Simulation summary

Task: estimate the vdW-DF2, Reuss's bound, as under hydrostatic pressure result for portlandite Ca(OH)2.
Answer: compression modulus 28 GPa
As measured, it has a bulk modulus of 31.6 GPa (single crystal, Brillouin scattering).